Calculated properties

monoclinic tungsten arsenide (WAs$_{4}$) (#15) by r²SCAN+SOC => calculated E$_{gap}$ 0.0 eV
thortveitite (Sc$_{2}$Si$_{2}$O$_{7}$) (#12), substitutional Fe on the Sc site, 1 in 8 by HSE06 => substitution energy E$_{sub}$ 5.6 eV
cubic Ti$_{3}$In intermetallic (#221), (111) surface plane, 4.7 Å film by r²SCAN+SOC => work function 4.3 eV
WAs2 (C2/m), Cl substituting for As (8-fold site), 1 in 24 by PBEsol => average DOS within approximately ±0.4 eV of the Fermi level 0.405 states/eV per atom
α-GeSe (#62), substitutional Te on the Ge site, 1 in 16 by HSE06 => calculated width of the largest electronic gap close to E$_{F}$ 1.038 eV, calculated occupied-unoccupied gap 1.038 eV [experiment: undoped GeSe (Pnma): band gap 1.0 eV (single crystal, optical absorption)]
orthorhombic LaPd$_{4}$Al intermetallic (#65) by r2SCAN => cell parameter a 5.646 Å, b-axis length 8.724 Å, c-axis lattice parameter 4.427 Å
monoclinic silver copper fluoride (AgCu$_{4}$F$_{8}$) (#12), neutral Ag-on-Cu antisite (site 1 of 2), 26-atom cell, from the pure elements by HSE06 (remark: doubtful: it includes the strain energy of another functional's geometry) => E$_{f}$ 0.3 eV
monoclinic Al$_{2}$Ga$_{3}$N$_{2}$As$_{3}$ (#8), neutral As self-interstitial, 40-atom cell by HSE12s => calculated width of the largest electronic gap close to E$_{F}$ 0.400 eV, calculated occupied-unoccupied gap 0.400 eV, total magnetization of the cell 1 μ_B, highest spin magnetic moment among all atomic sites 0.133 μ_B
monoclinic NiPt intermetallic (#10) by PBEsol => formation energy -0.1 eV per atom [experiment: NiPt (P4/mmm): formation enthalpy -0.096 eV/atom (298 K, calorimetry)]
tetragonal In$_{2}$GeTe (#122), (110) surface plane, 9.0 Å film by HISS (remark: doubtful: it includes the strain energy of another functional's geometry) => surface energy per unit area 0.5 J/m²
Sc2CoSi2 (P4/mbm), neutral Co-on-Si antisite, 30-atom cell by HSE06 => average DOS within approximately ±0.4 eV of the Fermi level 0.358 states/eV per atom, spin polarization near E$_{F}$ 18.53 %, total magnetization of the cell 8.287 μ_B, highest spin magnetic moment among all atomic sites 1.811 μ_B
PdTeI$_{2}$, two-dimensional structure by vdW-DF3-opt1 => electron affinity χ 5.5 eV
orthorhombic Cd$_{2}$GeAs$_{4}$ (#62), substitutional Mn on the Cd site, 1 in 8 by r2SCAN => cell parameter a 7.259 Å, b-axis length 7.472 Å, c-axis lattice parameter 12.65 Å, average distance from the dopant site to its 4 nearest neighbors 2.613 Å, change in average atomic volume -1.145 %
B2 RuTi (#221), substitutional Er on the Ru site, 1 in 16 by PBEsol (remark: doubtful: the run may have ended in a false, metastable or unconverged electronic or spin state) => substitution energy E$_{sub}$ 3.9 eV
orthorhombic TiNbMoCo intermetallic (#44), (100) surface plane, 8.0 Å film by r2SCAN (remark: doubtful: the cells may differ in a second way, such as a distortion that only some of them made, so their differences needn't come from the stated change) => work function 3.5 eV
fluorite-type Sn$_{2}$Pt, (110) surface plane, 4.6 Å film by r2SCAN => surface energy per unit area 0.7 J/m²
monoclinic tantalum niobium molybdenum phosphide (TaNbMoP$_{3}$) (#8), neutral P vacancy defect (next to 2 Mo, 1 Nb and 3 Ta), 36-atom cell by HSE06 => average DOS within approximately ±0.4 eV of the Fermi level 0.346 states/eV per atom
A15 Mo3Al (Pm-3n), Ru substituting for Mo, 1 in 24 by r²SCAN+rVV10 => substitution energy E$_{sub}$ 0.1 eV
monoclinic In$_{6}$P$_{5}$As (#5), (100) surface plane, 6.3 Å film by r2SCAN => electron affinity χ 4.5 eV
tetragonal lanthanum aluminum oxide (La$_{3}$Al$_{2}$O$_{7}$) (#139), substitutional Pb on the Al site, 1 in 8 by r2SCAN => cell parameter a 3.844 Å, c-axis lattice parameter 20.55 Å, average distance from the dopant site to its 6 nearest neighbors 2.331 Å, change in average atomic volume 5.542 %
orthorhombic Pt$_{2}$NiCu$_{9}$ intermetallic (#65), neutral B interstitial, 24-atom cell by r2SCAN => maximum host-atom displacement 0.173 Å
rock-salt PbTe (#225), substitutional Mg on the Pb site, 1 in 16 by r2SCAN => substitution energy E$_{sub}$ -0.7 eV
W4MoS7Se3 (Cm), sheet, 1 layer by r²SCAN+D3(BJ) => calculated direct gap E$_{g}$,dir 1.814 eV
orthorhombic V$_{3}$Pd$_{6}$CuAg$_{2}$ intermetallic (#65) by r2SCAN => average distance from Cu to its 12 nearest neighbors 2.787 Å
orthorhombic tungsten molybdenum vanadium selenide (WMo$_{2}$VSe$_{8}$) (#25) by HSE06 => average DOS within approximately ±0.4 eV of the Fermi level 0.231 states/eV per atom
hexagonal niobium sulfide (NbS$_{2}$) (#187) by r²SCAN+D3(BJ) => formation energy -1.3 eV per atom [experiment: NbS2 (phase not stated): formation enthalpy -356 kJ/mol, or -1.23 eV/atom (298.15 K)]
orthorhombic Co$_{2}$PtNi$_{3}$ intermetallic (#38), (010) surface plane, 6.4 Å film by HSEsol (remark: doubtful: the run may have ended in a false, metastable or unconverged electronic or spin state) => average DOS within approximately ±0.2 eV of the Fermi level 0.237 states/eV per atom, spin polarization near E$_{F}$ 6.17 %, highest spin magnetic moment among all atomic sites 2.218 μ_B
monoclinic SnGe$_{3}$Se$_{8}$ (#5) by HSE06 => volume per atom 30 Å3/atom
L12 Fe3Ga (Pm-3m), Zn substituting for Ga, 1 in 8 by r2SCAN => cell parameter a 3.641 Å, average distance from the dopant site to its 12 nearest neighbors 2.570 Å, change in average atomic volume 0.033 %
tetragonal strontium calcium iridium silicide (SrCaIr$_{2}$Si$_{2}$) (#99), neutral Ir-on-Si antisite (site 2 of 2), 24-atom cell by r2SCAN => average DOS within approximately ±0.4 eV of the Fermi level 0.478 states/eV per atom
NbNi2Al (P4/mmm) by r²SCAN+rVV10 => formation energy -0.4 eV per atom
monoclinic Sn$_{2}$GeSi (#11), (001) surface plane, 7.0 Å film, hydrogen-capped by r2SCAN => ionization potential (IP) 4.8 eV